RPBE predicts that the (110) surface of β-Sn (I41/amd) (6.2 Å film) has a near-Fermi-level density of states (DOS, window half-width ≈ 0.2 eV) of 0.954 states/eV per atom.
DFT (PBEsol) gives a neutral vacancy on the Mo sublattice in Hf2NbMoN4 (P-6m2) (32-atom cell) a near-Fermi-level density of states (DOS, window half-width ≈ 0.4 eV) of 0.393 states/eV per atom.
HSE06@PBE predicts that Cs2PdC2 (P-3m1) has a calculated minimum direct energy gap of 2.743 eV.
r2SCAN meta-GGA predicts that Na2TaNbO6 (Fm-3m) has a calculated VBM–CBM gap of 2.37 eV.
PW91 gives the hcp Cu (0001) surface (6.3 Å film) a work function Φ of 4.46 eV. When Cu (phase not stated) is measured, the work function is 4.48 eV (approximate, surface state affects value, photoelectric threshold).
SevenNet-l3i5 (machine-learned potential) gives the orthorhombic SrHfO3 (001) surface (Pnma) (5.7 Å film) a surface energy per unit area of 1.07 J m⁻².
DFT (PBEsol) gives GeSn4SiN8 (Pm) an aggregate shear-wave velocity VS of 2.762 km s⁻¹ and an elastic-constant Debye temperature TD of 377.0 K.
HSE06@PBE predicts that an isolated sheet of GeC (P-6m2) (3 layers) has a calculated minimum direct energy gap of 2.231 eV.
DFT (PBE) gives the ordered Cs0.5Na0.5Au (110) surface (P4/mmm) (11.1 Å film) a mean NN distance of 3.170 Å, a slab thickness between the outermost nuclei of 9.211 Å and a minimum interatomic distance of 2.940 Å.
r2SCAN+D3(BJ) predicts that a S dopant on a Te site in In3GaTeSe3 (P3m1) (1 in 4) has a cell parameter a of 3.998 Å, a c-axis lattice parameter of 16.96 Å, an average bond length at the dopant site (3 nearest neighbors) of 2.518 Å and a ΔV/V (per-atom volumes) of -1.601 %.
PBE+D4 gives the ordered RbBr0.5I0.5 (110) surface (P4/mmm) (7.1 Å film) an electron affinity χ of 1.61 eV.
MACE-MPA-0 (machine-learned potential) gives HfZrTiGeO8 (Pmmm) a bulk modulus B of 201 GPa.
DFT (PBE) predicts that a neutral O interstitial in PdAu (R-3m) (32-atom cell) has a largest displacement of a host atom of 0.275 Å.
r2SCANh gives a neutral Ti interstitial in ZrTiO4 (Pmc21) (24-atom cell) a calculated max. energy gap near EF of 2.811 eV, a calculated highest occupied to lowest unoccupied eigenvalue gap of 0.824 eV, a net magnetic moment of the simulation cell (spin only) of 2 μB and a largest on-site spin moment of 0.665 μB. When undoped ZrTiO4 (alloy, Pbcn) is measured, the band gap is 3.65 eV (diffuse reflectance at room temperature).
HSE06@PBE predicts that a neutral vacancy on the O sublattice (site 3 of 4) in Ba2Hf7O16 (R-3) (25-atom cell) has a calculated max. energy gap near EF of 3.146 eV and a calculated highest occupied to lowest unoccupied eigenvalue gap of 1.851 eV.
PBE+D3(BJ) gives an isolated sheet of Hf3TaSe8 (C2/m) (2 layers) a near-Fermi-level density of states (DOS, window half-width ≈ 0.2 eV) of 0.290 states/eV per atom.
DFT (PBE) predicts that the (11-20) surface of Ga2Al2C3 (R-3m) (6.7 Å film) has a surface energy per unit area of 1.48 J m⁻².
DFT (PBEsol) gives an Au dopant on a Zn site in MgZnGeO4 (Imma) (1 in 4) (remark: doubtful: it includes the strain energy of another functional's geometry) a ΔE_sub of 4.78 eV.
DFT (PBEsol) gives Ga2CO (R3m) a mean atomic volume of 12.3 Å³ per atom.
HSEsol predicts that CdHgSeTe (R3m) has a calculated VBM–CBM gap of 0.31 eV.
DFT-LDA predicts that ordered Na0.5K0.5Cl (Cmcm) has a hole effective mass mh* harmonically averaged over directions of 3.891 mₑ.
DFT (PBE) predicts that a neutral vanadium interstitial in Bi3V3N8 (Pm) (28-atom cell) has a calculated highest occupied to lowest unoccupied eigenvalue gap of 0.000 eV.
PET-OMat-S+D3(BJ) (machine-learned potential) gives the (11-20) surface of Cd2HgSeTe2 (P3m1) (6.8 Å film) a surface energy per unit area of 0.35 J m⁻².
DFT (PBEsol) predicts that a neutral N interstitial in rock-salt TiN (32-atom cell) has a largest displacement of a host atom of 0.642 Å.